Calculated properties

DFT (LDA) run on GeSi7 (#115) finished: calculated VBM–CBM gap = 0.39 eV
r2SCANh run on cubic perovskite lead metastannate (#221) finished: calculated minimum direct band gap = 4.133 eV; vs measured: PbSnO3 (Fd-3m): band gap 2.8 eV (powder, UV-vis diffuse reflectance)
vdW-DF-cx run on WMo2N3 (#164), -0.8% (0001) biaxial strain finished: density of states within about 0.4 eV of the Fermi energy = 0.460 states/eV per atom
DFT-PBE run on 4H-zinc sulfide, -1.5% (0001) biaxial strain finished: direction-averaged hole mass mh (harmonic mean) = 0.432 m_e, energy difference ΔE with respect to the unstrained lattice = 4.561 meV atom⁻¹, average in-plane normal stress (+ tensile, − compressive) = -2.282 GPa; vs measured: unstrained ZnS (phase not stated): hole mass 0.58 m_e
LAK run on Ba4PdO6 (#167), +1.6% (10-10) biaxial strain finished: cell volume per atom = 18.4 A^3/atom
DFT-PBEsol run on PdNiGe2 (#31), +1.5% (001) biaxial strain finished: lattice parameter along the a axis = 3.562 Å, cell length b = 5.624 Å, cell parameter along the c axis = 5.889 Å, D_calc = 8.738 g cm⁻³, mean nearest-neighbour (NN) spacing = 2.413 Å, smallest first-neighbour distance of nickel = 2.418 Å
GW (G0W0@PBE) run on MoWO6 (P4mm), -3.6% uniaxial strain along [110], other dimensions held (remark: doubtful: the cells may differ in a second way, such as a distortion that only some of them made, so their differences needn't come from the stated change) finished: calculated VBM–CBM gap = 1.09 eV
DFT-PBEsol run on YTaSe4 (#115) (remark: doubtful) finished: density of states within about 0.2 eV of the Fermi energy = 0.182 states/eV per atom
MACE-MPA-0+D3(BJ) (machine-learned potential) run on TiSnS4 (#156), under an applied pressure of 0.5 GPa finished: cell volume per atom = 20.4 A^3/atom
CHGNet 0.3.0 (machine-learned potential) run on PVO3 (#99), under an applied pressure of 5 GPa (remark: doubtful: it relaxed to a cell whose proportions differ from the given one's by over 8%) finished: cell volume per atom = 12.5 A^3/atom
rev-vdW-DF2 run on Pb2HfTiO6 (I4mm), at 5 GPa (remark: doubtful) finished: effective mass of electrons = 0.81 m_e
DFT-PBEsol run on boron antimonide (#216) finished: Poisson's ratio from the Hill-averaged bulk and shear moduli = 0.167, empirical Vickers hardness estimate = 12.81 GPa, isotropic aggregate VP = 5.962 km s⁻¹, vt (polycrystal) = 3.770 km s⁻¹, Debye temperature from elastic wave velocities = 467.4 K